Task: estimate the PBE0@PBE result for NbAlN2Br2 in Pm (+0.5% biaxial strain in the (100) plane).
Answer: computed band gap 3.10 eV

Task: estimate the DFT (PBEsol) result for cadmium diarsenide (CdAs2) in I4122 (+2% biaxial strain in the (001) plane, other dimensions held) (remark: doubtful: the gap is so narrow that the bands may be crossed or inverted).
Answer: computed band gap 0.12 eV
Measurements on unstrained CdAs2 (I4122) find a band gap of 1.0 eV (298 K).

Task: estimate the r2SCAN meta-GGA result for ZnMg2O3 in P3m1 (-2.4% biaxial strain in the (0001) plane).
Answer: mean electron effective mass 0.34 electron masses

Task: estimate the r²SCAN+D4 result for α′-InAg3 in Pm-3m (+1.6% biaxial strain in the (111) plane).
Answer: volume 18.3 Å³ per atom
In the lab, unstrained InAg3 (Pm-3m) shows a volume of 17.79 Å³/atom (diffraction).

Task: estimate the r2SCAN meta-GGA result for ordered Ge2.5Si0.5N4 in I-4 (remark: doubtful: it includes the strain energy of another functional's geometry).
Answer: formation energy -0.29 eV per atom

Q: What does PET-OMAD-S (machine-learned potential) give for Ag2Cd in I4/mmm (-0.75% biaxial strain in the (001) plane) (remark: without LO-TO splitting)?
A: The highest zone-center phonon frequency is 138 cm⁻¹.

Task: estimate the EAM (force field) result for NiPtFe in P3m1 (-0.5% biaxial strain in the (0001) plane).
Answer: energy relative to the unstrained cell 0.638 meV/atom and mean in-plane stress, positive in tension -1.691 GPa

Task: estimate the PET-OMAD-S (machine-learned potential) result for Hg3S2Se in P-3m1 (remark: without LO-TO splitting).
Answer: highest zone-center phonon frequency 215 cm⁻¹

Task: estimate the DFT-LDA result for CdZnSSe in P3m1.
Answer: lowest optical phonon at the zone centre (negative if imaginary) 32.16 cm⁻¹

Q: What does PET-MAD-S 1.6 (machine-learned potential) give for Sn2GeSb in Cm?
A: The formation energy is 0.18 eV per atom.

Q: What does DFT (PBE) give for CrNaTeS4 in P2/m?
A: The lattice constant a is 6.418 Å, the lattice constant b is 3.695 Å, the lattice constant c is 7.271 Å, the density is 3.285 g/cm³, the mean distance to the nearest neighbour is 2.530 Å and the β of the conventional cell is 104.1 °.

Task: estimate the PBE+D3(BJ) result for Ga3InAl2As6 in P31m (+1.6% biaxial strain in the (0001) plane, other dimensions held).
Answer: mean electron effective mass 0.03 electron masses

Task: estimate the HSE06@PBE result for an isolated sheet of Al6TeS2Se3.
Answer: computed band gap 2.72 eV

Q: What does DFT (PBEsol) give for CdBaF4 in R-3m?
A: The volume is 16.1 Å³ per atom.

Task: estimate the DFT-LDA result for an isolated sheet of SnNbS4 (+0.75% uniaxial strain in its plane, at right angles to a shortest lattice vector).
Answer: density of states within about 0.2 eV of the Fermi level 0.442 states/eV per atom, energy relative to the unstrained cell 0.456 meV/atom and uniaxial stress, positive in tension 0.532 N/m

Task: estimate the r2SCAN meta-GGA result for Ag3CuAl8 in C222 (-0.8% biaxial strain in the (001) plane).
Answer: mean in-plane stress, positive in tension -1.466 GPa

Task: estimate the DFT (PBE) result for AuRb5Se3 in P-62m.
Answer: density 3.717 g/cm³, mean distance to the nearest neighbour 3.089 Å, lattice constant a 9.295 Å, lattice constant c 5.143 Å and mean distance from the Au site to its 3 nearest neighbours 2.644 Å

Task: estimate the PET-OMat-S+D3(BJ) (machine-learned potential) result for ordered In0.4Ga0.4Al0.2P in C222.
Answer: volume 22.2 Å³ per atom

Q: What does HSE06@PBE give for CsCl-type cesium bromide in Pm-3m (at 1 GPa)?
A: The computed smallest direct gap is 5.743 eV.
Experiment gives CsBr (Pm-3m) at ambient pressure a band gap of 7.3 eV.

Task: estimate the optB86b-vdW result for Mg2AuNi in P4/mmm (+1% biaxial strain in the (110) plane, other dimensions held).
Answer: density of states within about 0.2 eV of the Fermi level 0.466 states/eV per atom and mean Fermi velocity 6.695 10⁵ m/s

Q: What does PET-OMat-S+D3(BJ) (machine-learned potential) give for vacancy-ordered double perovskite cesium hexachlorohafnate?
A: The bulk modulus is 16 GPa.

Q: What does PBE+rVV10L give for HfZrN2 in Pmma?
A: The density of states within about 0.4 eV of the Fermi level is 0.252 states/eV per atom.

Task: estimate the r2SCAN meta-GGA result for B20 manganese monosilicide (+1.6% uniaxial strain along [111], other dimensions held).
Answer: computed band gap 0.00 eV
Experiment gives unstrained MnSi (P213) a band gap of 0 eV (a metal, no gap).

Q: What does DFT (PBE) give for Ba2ZrSnO6 in Fm-3m?
A: The lattice constant a is 8.406 Å, the density is 6.492 g/cm³, the mean distance to the nearest neighbour is 2.273 Å, the shortest distance from Ba to its first shell of neighbours is 2.972 Å and the longest distance from Ba to its first shell of neighbours is 2.972 Å.

Task: estimate the DFT (PBEsol) result for Mn2Sr2O5 in Pbam (-0.75% biaxial strain in the (010) plane) (remark: not the ground state).
Answer: largest spin moment on one atom 3.433 μB, energy relative to the unstrained cell 1.097 meV/atom and mean in-plane stress, positive in tension -1.787 GPa
Experimentally, Mn2Sr2O5 (Pbam) has an ordered moment of 3.44 μB (for Mn, at 20 K, by neutron diffraction, on a powder).

Task: estimate the DFT-LDA result for ordered ScGa0.5Al0.5Se3 in R3.
Answer: formation energy -1.18 eV per atom

Q: What does MACE-MPA-0 (machine-learned potential) give for ScInC3N6 in R3c?
A: The lowest optical phonon at the zone centre (negative if imaginary) is 70.68 cm⁻¹.

Q: What does DFT (PBEsol) give for Zn2AuMn3 in Cmmm?
A: The volume is 13.8 Å³ per atom.

Task: estimate the PET-OMAD-S+D3(BJ) (machine-learned potential) result for Mg3ZnS4 in Pm-3m (-2.25% biaxial strain in the (001) plane, other dimensions held).
Answer: lowest optical phonon at the zone centre (negative if imaginary) 63.75 cm⁻¹

Q: What does r2SCAN meta-GGA give for ordered Ge0.125Si0.875 in Pm (+1.2% uniaxial strain along [001])?
A: The longest distance from Ge to its first shell of neighbours is 2.411 Å and the mean transverse strain is -0.207 %.

Q: What does rSCAN give for Cd2MgSe3 in P63mc (remark: doubtful: it includes the strain energy of another functional's geometry)?
A: The formation energy is -0.98 eV per atom.

Q: What does PW91 give for rutile manganese difluoride (+1.2% biaxial strain in the (001) plane) (remark: not the ground state)?
A: The largest spin moment on one atom is 4.691 μB, the energy relative to the unstrained cell is 1.441 meV/atom and the mean in-plane stress, positive in tension is 1.389 GPa.
Measurements on unstrained MnF2 (rutile, P42/mnm) find an ordered moment of 5 μB (for Mn).